Computed values

PBE0 run on paraelectric barium aluminate, Zr_Al, 1/12 substitution finished: theoretical largest energy gap near the Fermi level = 4.036 eV, theoretical HOMO-LUMO gap = 1.819 eV, total magnetization of the cell = 1 μ_B, largest local spin magnetic moment μ_spin = 0.058 μ_B [expt.: undoped BaAl2O4 (P63): band gap 5.8 eV (approximate)]
HSE06 run on Al2S3 (I41md), neutral Al-on-S antisite (2-fold site), 40-atom cell finished: theoretical largest energy gap near the Fermi level = 1.689 eV, theoretical HOMO-LUMO gap = 1.689 eV, total magnetization of the cell = 1 μ_B, largest local spin magnetic moment μ_spin = 0.276 μ_B [expt.: undoped Al2S3 (wurtzite): band gap 4.1 eV (298 K)]
HSE06 run on RbGeFBr2 (P2_1/m), In_Ge, 1/6 substitution finished: theoretical largest energy gap near the Fermi level = 1.700 eV, theoretical HOMO-LUMO gap = 1.548 eV, total magnetization of the cell = 1 μ_B, largest local spin magnetic moment μ_spin = 0.142 μ_B
HSE06 run on AgBaTeF (P4/nmm), Cd_Ag, with 25% cadmium (remark: doubtful: a missing or small moment may come from starting with too little spin, or none) finished: theoretical largest energy gap near the Fermi level = 1.838 eV, total magnetization of the cell = 0.000 μ_B, largest local spin magnetic moment μ_spin = 0.000 μ_B
HSE06 run on high-pressure clinoenstatite (magnesium metasilicate), Pb_Si, with 12.5% lead finished: theoretical largest energy gap near the Fermi level = 4.225 eV, theoretical HOMO-LUMO gap = 4.225 eV [expt.: undoped MgSiO3 (enstatite, Pbca): band gap 8.8 eV (300 K, normal-incidence specular reflectance)]
r2SCAN0 run on Ru2SrO6 (P-31m) (remark: doubtful) finished: theoretical largest energy gap near the Fermi level = 0.765 eV, theoretical HOMO-LUMO gap = 0.765 eV [expt.: band gap 0.4 eV (single crystal, 10 K, Ru L3 RIXS)]
LAK run on Mn2GaLiO6 (R3), N_O (site 1 of 2), with 16.7% nitrogen (remark: doubtful) finished: theoretical largest energy gap near the Fermi level = 1.175 eV, theoretical HOMO-LUMO gap = 1.175 eV
BLYP run on Cs2ZnP2Se6 (P-1), Al substituting for Zn, 1 in 4 finished: theoretical largest energy gap near the Fermi level = 1.021 eV, theoretical HOMO-LUMO gap = 0.315 eV